[BEEF-vdW] Al7P4Sb3 in R3, #146: E_f = -0.39 eV per atom
[HSE06] In2Pb2O5 in P4/mmm, #123 (remark: without LO-TO splitting): highest optical phonon frequency at Γ = 712 cm^-1
[r2SCAN] TlPbKBr6 in P312, #149: cell volume per atom = 38.2 Å3/atom
[SCAN] NiMg5 in P4/mmm, #123: E_f = -0.04 eV per atom
[PBEsol] vanadium diphosphide in C2/m, #12, +1.6% uniaxial strain along [001]: calculated energy gap = 0.00 eV
[r2SCAN] ZnCdBe2Te4 in P3m1, #156: ε(0) = 9.4
[r2SCAN] B3P2Sb in Imm2, #44, at 4 GPa: first-shell B bond distance (max.) = 2.188 Å, volumetric strain = -2.603 %
[HSE06] CuPtTi in P4/nmm, #129: calculated energy gap = 0.00 eV
[LDA] WZ indium arsenide, -4.5% biaxial strain in the (0001) plane, other dimensions held: E_strain = 56.44 meV atom⁻¹, average in-plane stress (tensile positive) = -8.053 GPa
[LDA] Mo4Si2CN in P-3m1, #164: density of states within about 0.2 eV of the Fermi energy = 0.758 states/eV per atom
[AFQMC] zinc-blende cadmium sulfide in F-43m, #216: cell volume per atom = 24.9 Å3/atom [measured: volume = 24.81 Å³/atom (diffraction)]
[LDA] V3HfN2 in Amm2, #38, on the lattice of HfZr3N2: net magnetization = 0.15 μB per atom
[r2SCAN] Sr2SnO2SeS in Cm, +1% biaxial strain in the (100) plane, other dimensions held: lowest zone-center optical phonon frequency (negative if imaginary) = 77.98 cm^-1, mean clamped-ion dielectric constant = 4.949, zero-frequency electronic refractive index (directional average) = 2.225
[vdW-DF-cx] kesterite-type CZTS, -4.5% uniaxial strain along [001], other dimensions held: E_strain = 12.69 meV atom⁻¹, axial stress under uniaxial loading (tensile positive) = -4.619 GPa
[MACE-MPA-0 (machine-learned potential)] Zn8S6TeSe in Pm, #6: bulk modulus B_0 = 63 GPa
[HSE06] CdMg2CaO4 in Cmmm, #65: calculated energy gap = 3.80 eV
[PBEsol] TiNi4 in I4/m: lowest zone-center optical phonon frequency (negative if imaginary) = 170.0 cm^-1
[N12] RuZrTe in F-43m, #216, +0.8% uniaxial strain along [111] (remark: without LO-TO splitting): highest optical phonon frequency at Γ = 224 cm^-1
[r2SCAN] PbMg2SiAs4 in I-4, #82: E_f = -0.35 eV per atom
[PET-MAD-S 1.6+D3(BJ) (machine-learned potential)] Li2InAlTe4 in I-4: polycrystalline shear modulus in the Voigt-Reuss-Hill approximation = 13.32 GPa, isotropic Young's modulus in the Voigt–Reuss–Hill (VRH) scheme = 34.54 GPa, c11 = 38.75 GPa, c12 = 20.50 GPa, c13 = 24.07 GPa, c33 = 41.04 GPa
[HSE06] GaInPAs in R3m, #160, -3% biaxial strain in the (0001) plane (remark: without LO-TO splitting): highest optical phonon frequency at Γ = 373 cm^-1
[MACE-MPA-0 (machine-learned potential)] BaRh2GeAs in I4mm, -1.5% biaxial strain in the (001) plane: E_strain = 3.708 meV atom⁻¹, average in-plane stress (tensile positive) = -1.841 GPa
[TASK] Mg2NBr in R-3m, #166: m_e* = 0.27 m0
[HLE17] Hf2CN4 in P-3m1, #164: direction-averaged hole mass m_h (harmonic mean) = 1.546 m0